Computed values

Fe3Rb4Cl12 (R-3m) by r2SCAN+U+rVV10 fit to orders -> Curie-Weiss temperature by the fit to orders -27 K
Cu3ICl2 (I-4m2) by r2SCAN+rVV10 -> volume 21 Å³ per atom
KNaBe2F6 (C2/m) by r²SCAN -> volume 14 Å³ per atom
rubidium tin bromide (Pna21) by an optimally tuned hybrid with spin-orbit coupling -> calculated band gap 2.2 eV
beryllium diboride (F-43m) by AFQMC on cohesion (with the RPA's size correction) -> cohesive energy by AFQMC 5.15 eV per atom, share of the cohesive energy that comes from correlation 29 %
Au5Ir3Tm8 (Pm-3m) by r²SCAN -> formation energy -1.0 eV per atom
Sm2O3H3F3 (P-6) by vdW-DF-cx -> density 5.65 g/cm³
Pd3SrB (Pm-3m), non-spin-polarized by r²SCAN -> formation energy -0.5 eV per atom
Sn2GaKSe6 (P1) by r2SCAN+rVV10 -> volume 30 Å³ per atom
Al3Rh4Fe (I4/mmm) by r²SCAN -> density 8.59 g/cm³, cohesive energy 5.59 eV/atom, states at Fermi level 0.242 per eV per atom
P2BrCl5O (P-1) by r2SCAN+D4 -> magnetic moment 0.0 μB per atom
MnNa2Cl4 (Pbam) by GGA-PBE -> formation energy -1.5 eV per atom
iron(II) sulfate (I-4) by r2SCAN+U -> magnetic moment 0.0 μB per atom
IrLuGe (Pnma) by r²SCAN -> volume 18 Å³ per atom; vs observed: volume = 17.65 Å³/atom (diffraction)
yellow-phase rubidium lead iodide by GGA-PBE -> density 4.85 g/cm³, energy above competing phases -4 meV/atom, cohesive energy 2.55 eV/atom
CuCrS2 (R3m) by GGA-PBEsol -> formation energy -0.5 eV per atom
Li7Na3S5 (Cm) by r2SCAN+rVV10 -> volume 17 Å³ per atom
silicon tetrafluoride (I-43m) by r²SCAN -> formation energy -3.4 eV per atom
Ba3CuIrO6 (C2/c) by r²SCAN -> formation energy -2.1 eV per atom
Re2SnO6 (C2/m) by r²SCAN -> magnetic moment 0.0 μB per atom
HgCdF4 (I41/amd) by HSE -> calculated least direct gap 3.63 eV, density 7.80 g/cm³
Ga3Ta5C (P63/mcm) by GGA-PBE -> formation energy -0.4 eV per atom
barium magnesium fluoride (Cmc21) by G0W0@r2SCAN -> least direct gap by G0W0 from r2SCAN 11.59 eV, excess of the least direct gap over the band gap by G0W0 from r2SCAN 0.00 eV; vs observed: optical gap = 9.5 eV (absorption onset from transmission and excitation spectra)
Ga2CuPN4 (I-4) by r²SCAN -> electronic permittivity by r2SCAN 5.83
Os2Al3 (I4/mmm) by r²SCAN -> shear modulus 131 GPa, Young's modulus 328 GPa
Pr4O4Se3 (Amm2) by GGA-PBE (remark: 4f levels left out) -> calculated least direct gap 1.38 eV; vs observed: optical gap = 1.9 eV (roughly, at an unstated temperature, by diffuse reflectance)
suredaite (SnPbS3) by r2SCAN+rVV10 -> density 5.96 g/cm³, energy above competing phases -17 meV/atom, cohesive energy 3.76 eV/atom; vs observed: density = 5.96 g/cm³ (orthorhombic)
IrFe2 (P-3m1), transition: Curie by r2SCAN linear response -> mean-field Curie temperature by linear response 1953 K, Curie-Weiss temperature by linear response 1608 K, magnon bandwidth by linear response 715 meV
chromium(III) fluoride (Pm-3m) by r2SCAN+U -> magnetic moment 0.0 μB per atom
CdPdEu (Pnma) by GGA-PBE -> formation energy -0.6 eV per atom
PtCo3Fe (R3m) by r²SCAN -> largest atomic moment 3.12 μB, magnetisation 1.77 T, size of the spin polarisation at Fermi level 44 %, lead of parallel spins over the best other order 122 meV per magnetic atom
half-Heusler RhZrSb by r²SCAN -> bulk modulus 149 GPa